DFT results

| crystal | symmetry | system | method | remark | result | observed |
|---|---|---|---|---|---|---|
| HfTa2W3C6 | P4mm | - | PET-MAD-S 1.6 (machine-learned potential) | - | lowest optical phonon frequency at Γ (imaginary shown as negative) 56.70 cm^-1 | - |
| gallium antimonide | R-3m, #166 | - | r²SCAN+rVV10 | - | calculated E_gap 0.22 eV | GaSb (zincblende, F-43m): band gap = 0.81 eV (4 K) |
| Heusler AlNi2Ta | - | -0.5% biaxial strain in the (001) plane | v2-sregTM | - | density of states N(E) averaged over approximately EF ± 0.2 eV 0.570 states/eV per atom; average Fermi velocity 3.621 10⁵ m/s | - |
| fergusonite lutetium niobate | C2/c, #15 | +2.4% uniaxial strain along [100], other dimensions held | DFT-r2SCAN | - | static k value 20.5 | unstrained LuNbO4 (C2/c): static permittivity = 17.4 (ceramic, microwave frequency (GHz)) |
| Cd4Mg2S5Se | Pmm2, #25 | - | DFT-PBEsol | - | V/N 19.5 Å3/atom | - |
| Pd3Al | R-3m | - | PET-OMAD-S (machine-learned potential) | - | V/N 14.2 Å3/atom | - |
| K2O6TeZr | Fm-3m, #225 | - | MGGAC | - | CBM effective mass 0.42 m₀ | - |
| ZrMnPt | P4/nmm | - | DFT-r2SCAN | not the ground state | lowest optical phonon frequency at Γ (imaginary shown as negative) 74.43 cm^-1 | - |
| Sn3GeS8 | P1 | - | DFT-r2SCAN | doubtful | harmonic average of the effective mass of holes over crystal directions 1.116 m₀ | - |
| C4Si2Ti3V3 | P3m1, #156 | - | DFT-PBEsol | - | lowest optical phonon frequency at Γ (imaginary shown as negative) 97.12 cm^-1; phonon resistivity ρph perpendicular to c at T = 300 K 14.26 μΩ-cm; phonon-limited electrical resistivity ρc at 300 K 58.04 μΩ-cm; λe-ph 0.280; electronic MFP λe (T = 300 K) 11.30 nm | - |
| CaGeO3 perovskite | Pnma | +0.5% uniaxial strain along [001] | TASK | - | calculated E_gap 3.38 eV | - |
| CdCu2GeSeTe3 | Cm, #8 | -0.75% biaxial strain in the (001) plane | DFT-PBEsol | - | V/N 26.4 Å3/atom | - |